Calculated properties

| Compound | Symmetry | System | lab value | Method | Remark | Result |
|---|---|---|---|---|---|---|
| americium oxychloride | No. 129 | (101)-oriented surface, 6.8 Å thin film | - | DFT (PBEsol) | - | total magnetic moment per atom 2.00 μ_B/atom |
| Sn5S4Se6 | P3m1 | Sb substituting for Sn (site 4 of 5), 1 in 15 | - | HSE06+D3(BJ) | doubtful | total spin magnetic moment of the cell 0.500 μ_B; maximum atom-resolved spin moment 0.078 μ_B |
| Pt2Al3 | No. 164 | Na replacing Al (6-fold site), 1 out of 18 | - | DFT (PBEsol) | - | average DOS within approximately ±0.4 eV of the Fermi level 0.216 states/eV per atom |
| Sc3Ir2CoSn3 | P-62m | Nb substituting for Sc, 1 in 9 | - | r2SCAN+rVV10 | doubtful: it includes the strain energy of another functional's geometry | substitution energy 1.28 eV |
| CaPtP | No. 187 | (11-20)-oriented surface, 4.0 Å thin film | - | r2SCAN meta-GGA | - | average nearest-neighbor distance 2.465 Å; z_max − z_min of the slab's atomic positions 2.704 Å; shortest interatomic distance 2.254 Å |
| chalcopyrite copper gallium telluride | - | - | band gap 1.23 eV (chalcopyrite) | HSE06 hybrid DFT | - | calculated largest gap near E_F 1.379 eV; calculated ε(lowest unoccupied) − ε(highest occupied) 1.379 eV |
| Mo2RhNi | No. 47 | - | - | r2SCAN meta-GGA | - | mean atomic volume 13.7 A^3/atom |
| HfZr2Se3Te3 | - | Sb substituting for Te (site 3 of 3) in a sheet, 1 in 9 | - | r2SCAN meta-GGA | - | average DOS within approximately ±0.4 eV of the Fermi level 0.159 states/eV per atom |
| Ru3Ge7 | No. 229 | neutral missing Ru atom, 40-atom simulation cell | - | BEEF-vdW | - | average DOS within approximately ±0.4 eV of the Fermi level 0.323 states/eV per atom |
| Sc2Pt5Zn | No. 55 | - | - | HSEsol | - | average DOS within approximately ±0.4 eV of the Fermi level 0.108 states/eV per atom |
| NdAlH6 | No. 166 | - | - | r2SCAN-L | - | total magnetic moment per atom 0.38 μ_B/atom |
| IrNiSi | No. 129 | - | - | TM | - | formation enthalpy -0.56 eV/atom |
| Mn2Co | No. 141 | (001)-oriented surface, 5.2 Å thin film | - | MEAM (force field) | not the ground state | surface energy γ 1.82 J m⁻² |
| Ti3Au4 | No. 139 | - | - | PET-OMat-S (machine-learned potential) | - | mean atomic volume 17.1 A^3/atom |
| KSnH | No. 40 | (100)-oriented surface, 9.3 Å thin film | - | HSE06 hybrid DFT | - | surface energy γ 0.43 J m⁻² |
| chalcopyrite silver aluminum telluride | - | - | band gap 2.35 eV | B1WC | - | calculated largest gap near E_F 1.989 eV; calculated ε(lowest unoccupied) − ε(highest occupied) 1.989 eV |